{"compound": "GeY2S4", "space_group": "I-4m2", "method": "PBE", "calculated energy gap [eV]": 1.22}
{"compound": "LiMgC12", "space_group": "P6/mmm", "method": "PBE", "volume [Å³/atom]": 8.8}
{"compound": "Li2GaAlO4", "space_group": "P-3m1", "method": "MACE-MPA-0 (machine-learned potential)", "enthalpy of formation [eV per atom]": -2.25}
{"compound": "Hf2SnO6", "space_group": "P-3m1", "system": "at 10 GPa", "method": "PBEsol", "(V − V0)/V0 [%]": -3.672}
{"compound": "MnPtSb", "space_group": "F-43m", "method": "vdW-DF-cx", "total magnetic moment per atom [μB/atom]": 1.34, "experiment": "saturation moment per atom = 1.38 μB (C1b, 0 K, slowly cooled from 850 C, ordered)"}
{"compound": "ordered W0.75Mo0.25", "space_group": "Cmmm", "method": "PBEsol", "enthalpy of formation [eV per atom]": 0.00}
{"compound": "GeTiO4", "space_group": "F-43m", "method": "PBE", "calculated lowest direct bandgap [eV]": 4.287}
{"compound": "open-framework Si (Si24)", "space_group": "Cmcm", "system": "-2.4% uniaxial deformation along [010]", "method": "PBE", "volume [Å³/atom]": 21.7, "experiment": "unstrained Si (Fd-3m): volume = 20.02 Å³/atom (diffraction)"}
{"compound": "cubic PbHfO3", "space_group": "Pm-3m", "method": "PBE", "electron effective mass m* [mₑ]": 0.28}
{"compound": "Ni6BSi2", "space_group": "P-62m", "method": "WC", "N(E) within ~0.2 eV of EF [states/eV per atom]": 0.442}
{"compound": "KTl2AsO4", "space_group": "I-42m", "method": "SevenNet-l3i5 (machine-learned potential)", "volume [Å³/atom]": 20.6}
{"compound": "ZrGeSiO6", "space_group": "P2", "method": "HSE06@PBE", "calculated energy gap [eV]": 6.18}
{"compound": "HfTiV2O8", "space_group": "Cmm2", "system": "under biaxial strain of -2% in the (010) plane", "method": "PBEsol", "volume [Å³/atom]": 10.2}
{"compound": "ordered Ge0.1Si0.9", "space_group": "Imm2", "method": "PBEsol", "hole conductivity effective mass (directional harmonic mean) [mₑ]": 0.207}
{"compound": "Ge2CO2", "space_group": "I-4m2", "method": "PBE+D3(BJ)", "electron effective mass m* [mₑ]": 0.27}
{"compound": "ordered Sn0.125Si0.875C", "space_group": "R3m", "system": "under +3.6% shear between [0001] and [1-100]", "method": "GFN1-xTB (tight binding)", "hole conductivity effective mass (directional harmonic mean) [mₑ]": 1.303}
{"compound": "ordered Zr0.5Ti0.5O2", "space_group": "Cmmm", "system": "under +3% shear between [100] and [010]", "method": "PBE", "calculated energy gap [eV]": 2.16, "experiment": "unstrained Zr0.5Ti0.5O2 (alloy, Pbcn): band gap = 3.65 eV (diffuse reflectance at room temperature)"}
{"compound": "ordered Cd0.5Hg0.5Se", "space_group": "P3m1", "method": "B3LYP", "calculated energy gap [eV]": 0.79}
{"compound": "Ni3Sb2PCl", "space_group": "C2", "system": "-3% uniaxial deformation along [001]", "method": "PBEsol", "calculated energy gap [eV]": 0.00}
{"compound": "KLaZrTiO6", "space_group": "I-4", "system": "(001) in-plane biaxial strain of +3%, no out-of-plane cell relaxation", "method": "PBEsol", "strain energy Es [meV atom⁻¹]": 25.01, "half-trace of the in-plane stress tensor (compression negative) [GPa]": 10.17}
{"compound": "hexagonal MoSi2", "method": "PBE", "volume [Å³/atom]": 13.6, "experiment": "MoSi2 (I4/mmm): volume = 13.42 Å³/atom (diffraction)"}
{"compound": "VFeP2O8", "space_group": "P2_1/m", "method": "r2SCAN", "maximum local spin moment [Bohr magnetons]": 4.140}
{"compound": "Co4HfZrSi4", "space_group": "C2/m", "system": "ε = +1.5% along [001], all other strain components zero", "method": "PBE", "N(E) within ~0.2 eV of EF [states/eV per atom]": 0.562, "strain energy Es [meV atom⁻¹]": 2.820, "stress along the uniaxial loading direction (positive for tension) [GPa]": 4.429}
{"compound": "Zr2CN", "space_group": "Pmmm", "method": "PBE", "density [g/cm^3]": 6.871, "⟨dNN⟩ [angstrom]": 2.325}
{"compound": "MgCdHg3Se5", "space_group": "Imm2", "method": "LDA", "volume [Å³/atom]": 27.5}
{"compound": "VTa3P4", "space_group": "Pmm2", "system": "same cell size and shape as VMo3P4", "method": "PBE", "N(E) within ~0.2 eV of EF [states/eV per atom]": 0.192}
{"compound": "ZrGeO4", "space_group": "I-4m2", "system": "under biaxial strain of +3% in the (110) plane", "method": "PBEsol", "strain energy Es [meV atom⁻¹]": 14.93, "half-trace of the in-plane stress tensor (compression negative) [GPa]": 6.471}
{"compound": "Ce3ZrO8", "space_group": "C2/c", "system": "under biaxial strain of +2.4% in the (010) plane", "method": "PBEsol", "volume [Å³/atom]": 13.1}
{"compound": "ordered Ge0.5Si0.5O2", "space_group": "Cmmm", "system": "(001) in-plane biaxial strain of +1.6%, no out-of-plane cell relaxation", "method": "r2SCAN", "strain energy Es [meV atom⁻¹]": 6.934, "half-trace of the in-plane stress tensor (compression negative) [GPa]": 8.789}
{"compound": "KBiRu2O6", "space_group": "P4/mmm", "method": "MACE-MPA-0 (machine-learned potential)", "enthalpy of formation [eV per atom]": -1.21}
{"compound": "Hf3NbO8", "space_group": "I-42m", "system": "-0.5% uniaxial deformation along [001]", "method": "PBE", "mean transverse strain ε_trans [%]": 0.052}
{"compound": "Sb2O3", "space_group": "Fdd2", "method": "PET-OMat-S (machine-learned potential)", "volume [Å³/atom]": 26.1, "experiment": "Sb2O3 (Fd-3m): volume = 17.17 Å³/atom (diffraction)"}